compound; space group; case; observed; method; remark; calculated smallest valence-to-conduction band gap at the same k-point [eV]
tetragonal Mg2SiO4; I4/mmm, No. 139; -; Mg2SiO4 (forsterite, Pnma): band gap = 7.8 eV; GW (G₀W₀@PBE); -; 6.522
zinc-blende InP; F-43m, No. 216; -; band gap = 1.34 eV (zinc blende, 300 K); GW (G₀W₀@PBE); -; 1.089
monoclinic yttrium scandium aluminum nitride YSc2AlN4; Cm, No. 8; ε_biax = -0.75% in the (100) plane; -; r²SCAN+rVV10; -; 1.695
2H-WSe2; P63/mmc, No. 194; uniaxially strained by +1% along [1-100]; unstrained WSe2 (P63/mmc): smallest direct gap = 1.62 eV (spectroscopic ellipsometry); GFN1-xTB (tight binding); -; 1.902
hexagonal SiCO4; P63mc, No. 186; -; -; r²SCAN; -; 6.265
rock-salt CsCl; Fm-3m; at 3 GPa; CsCl (Pm-3m) at ambient pressure: band gap = 8.3 eV; HSE06@PBE; -; 6.440
tetragonal magnesium zirconium oxide MgZrO3; I4/mcm, No. 140; -; -; LDA; -; 1.992
rhombohedral Pb7S4Se3; R-3m, No. 166; uniaxially strained by -1% along [11-20]; -; AM05; -; 0.231
CaGaAlTe4; I222; -; -; HSE06@PBE; doubtful; 1.411
chalcopyrite BeSnAs2; I-42d, No. 122; uniaxially strained by +1% along [110]; -; LDA (VWN); -; 0.695
sulvanite Cu3NbS4; P-43m; +1% uniaxial strain along [001]; -; HSEsol; -; 3.147
hexagonal ordered W0.75Mo0.25Te2; P-6m2, No. 187; uniaxially strained by +2.4% along [11-20]; -; rev-vdW-DF2; -; 0.812
rhombohedral ordered Mg0.5Zn0.5O; R-3m, No. 166; ε_biax = -2% in the (0001) plane; Mg0.5Zn0.5O (alloy, P63mc): band gap = 4.5 eV (film); RPBE; -; 2.228
trigonal ordered InTe0.5Se0.5; P3m1, No. 156; -; -; LDA; doubtful: the gap is so narrow that the bands may be crossed or inverted; 0.082
monoclinic HfZrS2Se2; Cm, No. 8; uniaxially strained by +1.5% along [001]; -; GGA-PBE; -; 0.499
tetragonal barium strontium titanium oxide BaSrTi2O6; P4/mmm, No. 123; -; BaSrTi2O6 (alloy, Pm-3m): smallest direct gap = 3.96 eV (film, optical transmittance); WC; -; 2.041